First-principles data

Compound	Space group	Theory	Calculated energy gap [eV]	measured
SnN₂H₄F₂	#12	HSE06+D3	4.82	-
β-bismuth orthoarsenate	-	HSE06	4.38	-
monoclinic germanium monoarsenide	-	HSE06	0.73	band gap = 0.8 eV (monoclinic layered, single crystal, 77 K, scanning tunnelling spectroscopy)
RbCaF3	I4/mcm	HSE06	8.67	RbCaF3 (perovskite, Pm-3m): band gap = 10.8 eV (impurity luminescence excitation spectrum)
Cd6Ti6TeO20	P1	r²SCAN	2.72	-
Bi₂Ir₂NbSc	#122	HSE06	1.37	-
SnCsBr₂Cl	#26	G0W0 with spin-orbit coupling	1.98	SnCsBr2Cl (alloy, Pm-3m): band gap = 2.1 eV (diffuse reflectance)
NaNbO2F2	P21/c	GW (G0W0 from r2SCAN)	5.81	-
Ti₂HfSe₂S₄	#8	HSE06	0.65	-
LaAgBi2	P4/nmm	r2SCAN+rVV10	0.00	-
RbClO3	R3m	HSE06	6.88	-
lithium aluminum molybdate (LiAlMo₂O₈)	#164	DD-r2SCANH with spin-orbit coupling	6.72	-
Bi₂SnFr₂	#66	HSE06	0.38	-
InSb₂Se₄Cl	#12	HSE06	1.55	-
Pb₃BaCl₈	#6	HSE06	4.64	-
BeGa4As4Te	R3m	r²SCAN	0.90	-